PET-OMat-S (machine-learned potential) predicts that MoReSe4 (space group P-6m2) (remark: doubtful: it includes the strain energy of another functional's geometry) has an E_f of -0.37 eV per atom.
PBE gives c-BN (at 1.5 GPa) an electron band mass of 0.39 m_0.
PBE predicts that PbTiO₂S (space group P4mm, tetragonal) has a lowest zone-center optical phonon frequency (negative if imaginary) of 90.80 cm⁻¹ and a relative permittivity εr (electronic contribution, averaged over directions) of 8.516.
HSE06 predicts that ScNbO4 (space group Cmmm) has a calculated min. direct gap of 3.672 eV. Experimentally, ScNbO4 (monoclinic wolframite-type, P2/c) has a band gap of 4.8 eV (powder, UV-vis diffuse reflectance).
EAM (force field) predicts that Pt₃PdFe₃ (space group R3, rhombohedral) has a lowest zone-center optical phonon frequency (negative if imaginary) of 88.82 cm⁻¹.
r2SCAN predicts that Ta (space group Im-3m) has a calculated band gap of 0.00 eV. When it is measured, the band gap is 0 eV (a metal, no gap).
r2SCAN predicts that AgPtAu2 (space group P-6m2) has an E_f of -0.01 eV per atom.
LDA gives HfW₃C₂ (space group P6₃/mmc, hexagonal) (-1% biaxial strain in the (0001) plane) an electronic DOS in a window of about ±0.4 eV centered on the Fermi energy of 0.701 states/eV per atom.
PBEsol predicts that GeSi₁₁ (space group P3m1, trigonal) has an E_f of 0.00 eV per atom.
PBEsol gives a freestanding sheet of W₂ReS₆ a unit-cell edge length a of 3.138 Å, a unit cell dimension b of 16.13 Å, a nearest-neighbor distance averaged over all atoms of 2.396 Å and a thickness d from the bottommost to the topmost atom of 3.211 Å.
PET-OMat-S (machine-learned potential) predicts that LiMnPO₄ (space group Pnma, orthorhombic) (+3% uniaxial strain along [001]) (remark: not the ground state) has a strain energy of 4.116 meV atom⁻¹ and a uniaxial stress σ (positive in tension) of 3.900 GPa.
PBE predicts that Tl₃Mg (space group P6₃/mmc, hexagonal) has a calculated band gap of 0.00 eV.
GFN1-xTB (tight binding) gives Ga3AlAs4 (space group P3m1) (at 1 GPa) a volume per atom of 23.0 Å³/atom.
PBE+rVV10L gives AgBr (space group Fm3̄m, cubic) a volume per atom of 24.1 Å³/atom. Measurements on it find a volume of 24.04 Å³/atom (diffraction).
r2SCAN predicts that MgGeNSb (space group P3m1, trigonal) has an E_f of -0.21 eV per atom.
GW (G0W0@PBEsol) predicts that cubic ZnS (+1% biaxial strain in the (001) plane) has a calculated min. direct gap of 3.243 eV. In the lab, unstrained ZnS (zincblende, F-43m) shows a band gap of 3.54 eV (300 K, direct).
PBE gives Pt₄Pd₂Si₃ (space group Amm2, orthorhombic) (+2.25% shear strain between [010] and [100]) a nearest-neighbor distance averaged over all atoms of 2.454 Å, a shortest Si–neighbor distance in the first coordination shell of 2.392 Å and a longest Si bond length in the first coordination shell of 2.927 Å.
r2SCAN gives SrC₂N₂Se₂ (space group C2/c, monoclinic) a calculated band gap of 3.73 eV.
WC predicts that a freestanding sheet of TiSnS₄ has an electronic DOS in a window of about ±0.2 eV centered on the Fermi energy of 0.144 states/eV per atom.
r2SCAN predicts that Li₇Mg (space group P6̄m2, hexagonal) (+0.8% biaxial strain in the (0001) plane) (remark: doubtful: the k-mesh, or the interpolation on it, may be too coarse) has a volume per atom of 21.0 Å³/atom.
PBE predicts that a freestanding sheet of ZrSnN₂Cl₂ has an electron affinity χ of 5.59 eV.
PBEsol predicts that colquiriite LiCaAlF₆ (+0.75% biaxial strain in the (0001) plane) has a volume per atom of 11.7 Å³/atom. Measurements on unstrained LiCaAlF6 (P-31c) find a volume of 11.57 Å³/atom (diffraction).
r2SCAN predicts that alpha-Ti (space group P6₃/mmc, hexagonal) (remark: without LO-TO splitting) has a top zone-centre optical mode of 172 cm⁻¹.
PBE+D3(BJ) gives SnPt3Se8 (space group C2/m) an electronic DOS in a window of about ±0.4 eV centered on the Fermi energy of 0.221 states/eV per atom.